Na$_{2}$H(BH$_{4}$) [I$\bar{4}$2d] / DFT (r2SCAN) / K$_{0}$: 18 GPa
BaCaCu$_{8}$ [P6/mmm] / DFT (r2SCAN) / K$_{0}$: 54 GPa
P$_{3}$N$_{5}$ [Imm2] / DFT-PBE / K$_{0}$: 150 GPa [lab value: bulk modulus = 116 GPa (powder, synchrotron XRD in a diamond anvil cell to 32.6 GPa)]
LiMgPdSn [F$\bar{4}$3m] / DFT-PBE / K$_{0}$: 74 GPa